SrAu4In4 (space group P4/nbm, no. 125) was studied in DFT (r2SCAN), where its total magnetic moment per atom equals 0.0 μB/atom.
Within r2SCAN+rVV10, Rb2HgBr4 (space group Pbam, no. 55) is found to have a total magnetic moment per atom of 0.0 μB/atom.
Within DFT (r2SCAN), Rb2Yb2Pt7 (space group R-3m, no. 166) is found to have a formation energy per atom of -0.7 eV per atom.
BeH2B2O5 (space group P1) was studied in r2SCAN0, where its theoretical band-gap energy equals 10.4 eV.
Within r2SCAN+U, Li4Mn3O8 (space group F222, no. 22) is found to have a V/N of 9 Å3/atom.
Within r2SCAN+U, TbCrO4 (space group Cmc2_1, no. 36) (remark: 4f levels left out) is found to have a theoretical smallest direct gap of 0.79 eV.
Gd3AuO6 (space group P-1, no. 2) was studied in DFT (r2SCAN), where its largest atom-resolved magnetic moment equals 6.86 Bohr magnetons, its saturation magnetization equals 0.00 T and its magnetic energy difference ΔE = E_other − EFM (lowest-energy other order) equals -4 meV per magnetic atom.
Within r2SCAN+rVV10, NaBe4O2NF2 (space group R-3m, no. 166) is found to have a mass density of 3.05 g/cm³, an energy relative to the most stable decomposition products of 66 meV per atom and an E_coh of 5.50 eV per atom.
In experiments on ZrS (P4/nmm), the volume is 19.88 Å³/atom (diffraction). Within DFT (r2SCAN), WC-type ZrS (space group P-6m2, no. 187) (non-spin-polarized) is found to have a V/N of 18 Å3/atom.
Within DFT (r2SCAN), Na2Rh3PdB4 (space group C2, no. 5) is found to have a formation energy per atom of -0.3 eV per atom.
Within DFT (r2SCAN), Mg4ReN5 (space group I-4, no. 82) is found to have a theoretical band-gap energy of 2.4 eV.
Within r2SCAN+rVV10, LuBiSe3 (space group R3m, no. 160) is found to have a mass density of 7.45 g/cm³, an energy relative to the most stable decomposition products of 37 meV per atom and an E_coh of 4.28 eV per atom.
Within r2SCAN+rVV10, NbSe2I2 (space group C2/m) is found to have a decomposition energy for loss of solid I of 0.18 eV per I atom and a first-stage gravimetric iodine release capacity of 50.3 %.
La3Ag3As4 (space group C2/m, no. 12) was studied in DFT (r2SCAN), where its mass density equals 6.59 g/cm³, its energy relative to the most stable decomposition products equals 53 meV per atom, its E_coh equals 4.25 eV per atom and its electronic DOS g(EF) equals 0.05 per eV per atom.
Within r2SCAN+U+rVV10, MnVBr6 (space group C2, no. 5) (remark: the magnetic order is undecided) is found to have a largest atom-resolved magnetic moment of 4.08 Bohr magnetons, a saturation magnetization of 0.31 T and a magnetic energy difference ΔE = E_other − EFM (lowest-energy other order) of 2.3 meV per magnetic atom.
Within r2SCAN+U, Fe9NbO16 (space group P3m1, no. 156) is found to have a formation energy per atom of -1.8 eV per atom.
Within DFT (r2SCAN), YCo2As2 (space group I4/mmm) is found to have a mass density of 7.55 g/cm³, an E_coh of 4.57 eV per atom and an electronic DOS g(EF) of 0.325 per eV per atom.
Within optB86b-vdW, Cd(NH3)(NH2)I (space group Cm) is found to have a formation energy per atom of -0.4 eV per atom.
YPS (space group P2_1/m, no. 11) (non-spin-polarized) was studied in DFT (r2SCAN), where its V/N equals 20 Å3/atom.
Measurements on InAs (F-43m) find a formation enthalpy of -58.6 kJ/mol (298 K). rock-salt InAs (space group Fm-3m, no. 225) was studied in DFT (PBE), where its formation energy per atom equals 0.0 eV per atom.
Li2MgTl (space group Fm-3m, no. 225) was studied in DFT (r2SCAN), where its mass density equals 5.35 g/cm³, its energy relative to the most stable decomposition products equals 27 meV per atom, its E_coh equals 1.96 eV per atom and its electronic DOS g(EF) equals 0.29 per eV per atom.
Within hybrid DFT (HSE06), Rb2AgMoI6 (space group Fm-3m, no. 225) is found to have a largest atom-resolved magnetic moment of 2.45 Bohr magnetons and a saturation magnetization of 0.00 T.
Zn2FeCr3O8 (space group R-3m, no. 166) was studied in r2SCAN+U, where its largest atom-resolved magnetic moment equals 3.99 Bohr magnetons, its saturation magnetization equals 0.00 T and its magnetic energy difference ΔE = E_other − EFM (lowest-energy other order) equals -34 meV per magnetic atom.
NbBeB (space group P6_3/mmc, no. 194) was studied in DFT (r2SCAN), where its shear elastic modulus equals 220.5 GPa and its Young's modulus E equals 504 GPa.
Within r2SCAN+U+rVV10, Y6CoI10 (space group P-1, no. 2) is found to have a formation energy per atom of -1.3 eV per atom.
Within DFT (r2SCAN), MgNi2H4 (space group I4/mmm, no. 139) is found to have a formation energy per atom of 0.0 eV per atom.
In experiments on ZnTe (F-43m), the band gap is 2.26 eV (298 K). ZnTe (space group P4_2/mnm, no. 136) was studied in HSEsol, where its theoretical band-gap energy equals 2.3 eV.
Within r2SCAN+U, MnOF2 (space group C2/c, no. 15) is found to have a formation energy per atom of -2.1 eV per atom.
Within DFT (r2SCAN), CaBe2N2 (space group I4/mmm, no. 139) is found to have a Debye average elastic wave velocity (vm) of 5.37 km/s, a longitudinal sound velocity along the fastest direction of 11.30 km/s, a minimum acoustic velocity v_min over all propagation directions of 3.12 km/s, a longitudinal acoustic impedance of the polycrystalline aggregate of 29.3 MRayl and a Cahill's glass limit of the phonon thermal conductivity at 300 K of 1.67 W/m·K.
Within r2SCAN+U, Li3Fe2O5 (space group P1, no. 1) is found to have a mass density of 4.01 g/cm³.
Cr3O8 (space group P2_1/c, no. 14) was studied in r2SCAN+U, where its formation energy per atom equals -1.7 eV per atom.
Within DFT (r2SCAN), ZnCrVO4 (space group Imma) is found to have a V/N of 10 Å3/atom.